Calculated properties

We ran PBEsol on a 2D sheet of SbVC2 (+1.2% equibiaxial in-plane strain) (remark: doubtful) and found that its electron affinity is 5.26 eV.

When Hg2AuBi (space group F-43m, cubic) (under 3 GPa) is calculated with r2SCAN, the atomic volume is 23.1 Å3/atom.

When TiRuO4 (space group P21/c, monoclinic) (sheared by +1.12% between the [001] and [010] axes) is calculated with PBEsol, the calculated VBM–CBM gap is 0.00 eV.

We ran r2SCAN on InS (space group Fm-3m) and found that its ρ_calc is 5.443 g/cm3, its nearest-neighbor distance averaged over all atoms is 2.819 Å, its cell parameter a is 5.638 Å and its min. NN distance for In is 2.819 Å. As measured, InS (orthorhombic, Pnnm) has a density of 5.2 g/cm³ (298 K).

When ordered Sn1.5Ge1.5N4 (space group R3, rhombohedral) (-0.8% isotropic strain within the (0001) plane) is calculated with PBE, the strain energy is 1.539 meV atom⁻¹ and the average in-plane stress (tensile positive) is -2.060 GPa.

When ordered ZnS0.4Se0.6 (space group I-4m2, tetragonal) (+1% isotropic strain within the (100) plane) is calculated with PBE, the calculated VBM–CBM gap is 1.28 eV. Experimentally, ZnS0.4Se0.6 (alloy, F-43m) has a band gap of 2.83 eV (film, optical transmittance).

When TaWCN (space group Pmm2, orthorhombic) (under uniaxial strain of +1.5% in the [001] direction) is calculated with rev-vdW-DF2, the atomic volume is 10.7 Å3/atom.

When rutile TiO2 (+0.75% isotropic strain within the (001) plane) is calculated with B3LYP, the calculated VBM–CBM gap is 3.64 eV. In experiments on unstrained TiO2 (rutile, P42/mnm), the band gap is 3.0 eV (direct).

When MgIn3 (space group Pm-3m, cubic) is calculated with PBEsol, the elastic stiffness coefficient c44 is 11.40 GPa, the Poisson's ratio (Voigt–Reuss–Hill average) is 0.403, the aggregate compressional wave velocity VP is 3.022 km/s, the isotropic aggregate VS is 1.220 km/s and the elastic-constant Debye temperature TD is 142.9 K.

When cubic PbHfO3 is calculated with rSCAN, the calculated VBM–CBM gap is 2.87 eV. In the lab, PbHfO3 (perovskite, Pbam) shows a band gap of 3.4 eV (optical measurement).

When ideal β-cristobalite GeO2 (space group Fd-3m, cubic) is calculated with PBEsol+D3(BJ), the calculated Eg (direct) is 2.478 eV. As measured, GeO2 (rutile, P42/mnm) has a band gap of 4.68 eV (10 K, optical absorption).

When AlGa3P4 (space group P-43m) (+1.5% biaxial strain in the (001) plane) is calculated with GFN1-xTB (tight binding), the wavenumber of the lowest-lying optical phonon at the Brillouin zone centre (negative if imaginary) is 91.25 cm^-1.

When CsCl-type CsAu (under uniaxial strain of -1.2% in the [001] direction) is calculated with PBE+D4, the atomic volume is 39.9 Å3/atom. In the lab, unstrained CsAu (Pm-3m) shows a volume of 38.71 Å³/atom (diffraction).

When Ag2PbO2 (space group C2/c, monoclinic) (under uniaxial strain of -2% in the [100] direction) is calculated with PBE, the strain energy is 0.954 meV atom⁻¹ and the uniaxial stress σ (positive in tension) is -0.750 GPa.

We ran PBE on wurtzite AlN (-2.4% isotropic strain within the (10-10) plane) and found that its cell length c is 4.904 Å, its ρ_calc is 3.297 g/cm3, its nearest-neighbor distance averaged over all atoms is 1.883 Å, its shortest center-to-vertex distance in the N coordination polyhedron is 1.883 Å, its longest center-to-vertex distance in the N coordination polyhedron is 1.894 Å and its out-of-plane strain ε⊥ for the (10-10) orientation is 1.526 %. As measured, unstrained AlN (cph, P63mc) has a = 3.11, c = 4.965 Å. As measured, unstrained AlN (wurtzite, P63mc) has a density of 3.2 g/cm³ (technical-grade ceramic, approximate guide value).

We ran PBEsol on InAlPAs (space group R3m) (-1% biaxial strain in the (0001) plane) and found that its out-of-plane strain ε⊥ for the (0001) orientation is 0.587 %.

When ZrSi2O6 (space group C222, orthorhombic) is calculated with PW91, the calculated VBM–CBM gap is 5.17 eV.

We ran PBEsol on Ga6PNAs3Sb (space group Cm, monoclinic) (+1% equibiaxial strain in (010), other strain components zero) and found that its calculated VBM–CBM gap is 0.00 eV.

When AlNbO4 (space group P-4m2) is calculated with GW (G0W0@PBE), the calculated VBM–CBM gap is 3.57 eV.

When WZ InP is calculated with PBE, the calculated VBM–CBM gap is 0.50 eV. When InP (P63mc) is measured, the band gap is 1.42 eV (nanostructure, 300 K, photoluminescence).

When ordered Hf0.25Ti0.75O2 (space group Pmmm, orthorhombic) is calculated with PBE (remark: doubtful), the CBM effective mass is 0.98 m_0.

When BiMn2InO6 (space group R3, rhombohedral) is calculated with HSE06, the magnetic moment is 0.80 μB per atom.

When GeCSi10 (space group Cm, monoclinic) (sheared by +3.38% between the [010] and [001] axes) is calculated with PBE, the nearest-neighbor distance averaged over all atoms is 2.219 Å, the shortest center-to-vertex distance in the Ge coordination polyhedron is 2.208 Å and the longest center-to-vertex distance in the Ge coordination polyhedron is 2.454 Å.

We ran vdW-DF-cx on Rh2Sb (space group Fm-3m, cubic) and found that its calculated VBM–CBM gap is 0.00 eV.

When Pd6GeSi2 (space group P-6, hexagonal) (under 6 GPa) is calculated with PBEsol, the relative volume change is -2.882 %.

When PbAs2O6 (space group P-31m, trigonal) (under 10 GPa) is calculated with PET-OMat-S (machine-learned potential), the atomic volume is 12.3 Å3/atom.

When TaW2N3 (space group P-6m2, hexagonal) is calculated with PBEsol, the ΔHf is -0.63 eV per atom.

We ran PBEsol on PbMgSSe (space group Pmm2, orthorhombic) and found that its CBM effective mass is 0.43 m_0.

We ran r2SCAN on Pt6TiSi2 (space group P-6) (-2% biaxial strain in the (0001) plane) and found that its out-of-plane strain ε⊥ for the (0001) orientation is 3.400 %.

When Ti3Ag (space group Pm-3m, cubic) is calculated with r2SCAN, the elastic stiffness coefficient c44 is 6.46 GPa, the Poisson's ratio (Voigt–Reuss–Hill average) is 0.454, the aggregate compressional wave velocity VP is 4.718 km/s, the isotropic aggregate VS is 1.375 km/s and the elastic-constant Debye temperature TD is 181.7 K.

When ordered NbSe1.5Te0.5 (space group P3m1, trigonal) is calculated with rSCAN, the electronic density of states near the Fermi level (within about 0.4 eV) is 0.604 states/eV per atom.

We ran PBE+D3(BJ) on In3NSb2 (space group Immm, orthorhombic) (under 1.5 GPa) and found that its atomic volume is 21.9 Å3/atom.